Computed values

[DFT-PBEsol] PdGa2Al2Ge in R3m, rhombohedral, (11-20)-oriented surface, 6.4 Å film: density of states within about 0.2 eV of the Fermi level = 0.404 states/eV per atom
[DFT (LDA)] Hf3S5Se in Cm, monoclinic: theoretical smallest direct gap = 0.715 eV [measured: Hf3S5Se (alloy, P-3m1): band gap 1.73 eV (300 K, optical absorption edge)]
[HSEsol] Cd2Hg3ZnTe6 in P3m1 (remark: doubtful): theoretical widest gap near the Fermi level = 0.329 eV
[DFT-HSE06] In3PAsSb in Imm2, orthorhombic, (100)-oriented surface, 4.3 Å film: electron affinity = 3.34 eV
[vdW-DF-cx] SnPtS4 in P2/m, monoclinic, 2D form, 1 layer: energy of formation = -0.47 eV per atom
[DFT-PBEsol] Cu2FeSSe2 in P3m1, trigonal, neutral Vac_Cu center (next to 3 S), 36-atom cell: mean outward shift of the defect site's first shell of neighbours = -0.045 Å, largest shift of a host atom = 0.176 Å
[PBE+D3] AuCuAl4 in I422, (100) surface, 12.3 Å film: density of states within about 0.2 eV of the Fermi level = 0.371 states/eV per atom
[r2SCAN+D3(BJ)] LaBr2Cl in Pm, monoclinic: theoretical band gap = 3.75 eV
[DFT-PBEsol] Ta3Nb2C5 in C2/m, monoclinic, neutral Vac_C center (site 1 of 3), 30-atom cell: density of states within about 0.4 eV of the Fermi level = 0.345 states/eV per atom
[PET-OMat-S (machine-learned potential)] Heusler MnNi2Sn in Fm-3m: volume = 13.8 Å³ per atom [measured: volume 13.91 Å³/atom (diffraction)]
[PET-OMat-S (machine-learned potential)] TaAs2 in C2/m, monoclinic, (100)-oriented surface, 16.2 Å film: surface energy = 1.23 J/m²
[PBEsol+D3] Ga2S3 in Imm2, (100) surface, 3.6 Å film (remark: doubtful: it includes the strain energy of another functional's geometry): surface energy = 0.59 J/m²
[SevenNet-0 (machine-learned potential)] La2LuAlO6 in C2/m, monoclinic (remark: doubtful: the cell and its end members may not have kept one structure): energy of mixing from LaAlO3 and LaLuO3 in the Imma structure = 33.56 meV/atom
[DFT-PBE] GaAl4As5 in Imm2, orthorhombic, (100)-oriented surface, 8.0 Å film: ionization potential = 5.28 eV
[DFT-PBE] CoFe in R-3m: density of states within about 0.4 eV of the Fermi level = 1.163 states/eV per atom, spin polarisation near the Fermi level = -46.36 %, largest spin moment on one atom = 2.556 μB [measured: CoFe (Pm-3m): ordered moment 2.9 μB (for Fe)]
[PW91] PtTe in R-3m, rhombohedral, (10-11)-oriented surface, 6.8 Å film (remark: doubtful: it includes the strain energy of another functional's geometry): surface energy = 0.61 J/m²
[PBE+D3(BJ)] W3MoS3Se5 in P3m1, trigonal, I_Se center (site 4 of 5), 1 in 15: lattice constant a = 3.235 Å, lattice constant c = 25.28 Å, mean distance from the doped site to its 3 nearest neighbours = 2.795 Å, change in volume per atom = 1.069 %
[DFT-PBE] Li4Fe4S4Te3Se in P3m1, trigonal: energy of formation = -0.33 eV per atom
[DFT-PBE] Sc2AlN3 in I4/mmm, tetragonal, neutral Vac_Sc center, 30-atom cell, from the pure elements: defect formation energy = 8.58 eV
[DFT-PBEsol] ScF3 in R-3c, rhombohedral: volume = 16.2 Å³ per atom [measured: ScF3 (Pm-3m): volume 16.15 Å³/atom (300 K, diffraction)]
[DFT-PBE] alpha-SnSe in Pnma, sheet, 2 layers: ionization potential = 4.28 eV [measured: SnSe (orthorhombic (GeS-type, Pnma)): ionisation energy 4.92 eV ((100) face, XPS secondary cut-off)]
[DFT-PBE] Ti2Sb in I4/mmm, tetragonal, (001)-oriented surface, 22.2 Å film: work function = 3.54 eV
[DFT (LDA)] WSSe in R3m, rhombohedral, 2D form, 3 layers (remark: doubtful): electron affinity = 3.54 eV
[PBE+D3(BJ)] Al3BP4 in Cm, monoclinic, (010)-oriented surface, 9.3 Å film: theoretical band gap = 1.49 eV
[DFT-PBEsol] L12 PtAu3 in Pm-3m, (111) surface, 7.0 Å film (remark: doubtful: the k-mesh, or the interpolation on it, may be too coarse): density of states within about 0.2 eV of the Fermi level = 0.417 states/eV per atom
[DFT-PBE] Tl6TaNbS4Se4 in Cmm2, orthorhombic (remark: doubtful): mean electron mass = 1.02 electron masses
[DFT-HSE06] β-Sn3N4: theoretical band gap = 1.19 eV [measured: Sn3N4 (γ, spinel, Fd-3m): band gap 1.55 eV]
[RPBE+D3] Zn3SeTe2 in P3m1, trigonal: hole mass (harmonic mean over directions) = 0.209 m_e
[PET-OMat-S+D3(BJ) (machine-learned potential)] InAl2AsSb2 in Cm, monoclinic: elastic Debye temperature = 257.4 K
[DFT-r2SCAN] GeSiO4 in Cmmm, orthorhombic, (100)-oriented surface, 6.1 Å film: mean distance to the nearest neighbour = 1.738 Å, distance between the film's outermost nuclei = 5.787 Å, shortest distance between two atoms = 1.657 Å
[RPBE] Pb2CdSn3Te6 in P4/mmm, tetragonal, neutral Cd_Te center (next to 1 Cd, 1 Pb and 4 Sn), 24-atom cell, from the pure elements (remark: doubtful: it includes the strain energy of another functional's geometry): defect formation energy = 1.28 eV
[PBE0] GaBAl6P8 in P1, triclinic (remark: doubtful: it includes the strain energy of another functional's geometry): energy of mixing from GaAl3P4 and BAl3P4 in the Cc structure = 5.739 meV/atom